First-principles data

## Sb3O2F5 in P2/c
r²SCAN+rVV10 results
calculated smallest direct gap: 4.09 eV

## α-bismuth tantalate
HSE results
calculated smallest direct gap: 4.57 eV
calculated band-gap energy (incl. SOC): 4.26 eV
calculated density: 9.04 g/cm3
E_compound − E_competing phases: -34 meV per atom
experimental value: BiTaO4 (phase not stated): band gap 2.6 eV, density 9.149 g/cm³ (from XRD lattice parameters); BiTaO4 (P-1): band gap 3.06 eV (powder, UV-vis diffuse reflectance)

## orthorhombic Ag2SiSe3 in Cmc2_1
r²SCAN results
calculated smallest direct gap: 1.25 eV

## tetragonal NiSr2H5 in I4mm
HSE results
calculated smallest direct gap: 0.94 eV
calculated band-gap energy (incl. SOC): 0.94 eV

## AgGaGe2Se6 in Cc
r²SCAN results
calculated smallest direct gap: 1.57 eV
experimental value: AgGaGe2Se6 (Fdd2): optical gap 2.16 eV (single crystal, 300 K, at fixed absorption level 300 cm-1, optical transmission)

## defect chalcopyrite zinc indium telluride
HSE results
calculated smallest direct gap: 1.69 eV
calculated band-gap energy (incl. SOC): 1.38 eV
experimental value: smallest direct gap 1.87 eV (reflectivity), band gap 1.4 eV (roughly, a direct gap, at an unstated temperature, by optical absorption)

## rhombohedral Hg3La2O6 in R-3c
HSE results
calculated smallest direct gap: 3.97 eV

## Mg2CdS3 in Fdd2
HSE results
calculated smallest direct gap: 3.61 eV
calculated band-gap energy (incl. SOC): 3.59 eV

## matlockite-type SrBrF in P4/nmm
HSE06+D3 results
calculated smallest direct gap: 6.37 eV
calculated band-gap energy (incl. SOC): 6.18 eV
calculated density: 4.90 g/cm3
E_compound − E_competing phases: -66 meV per atom

## alpha-gallium phosphate in P3_121
HSE results
calculated smallest direct gap: 6.77 eV
calculated density: 3.42 g/cm3
E_compound − E_competing phases: 8 meV per atom
experimental value: band gap 7.1 eV, density 3570 kg/m³, or 3.57 g/cm³

## spinel ZnIn2O4 in Fd-3m
r²SCANh results
calculated smallest direct gap: 2.82 eV
calculated density: 6.77 g/cm3
E_compound − E_competing phases: 32 meV per atom

## M′-neodymium tantalate
HSE results
remark: 4f levels left out
calculated smallest direct gap: 5.95 eV
calculated band-gap energy (incl. SOC): 5.53 eV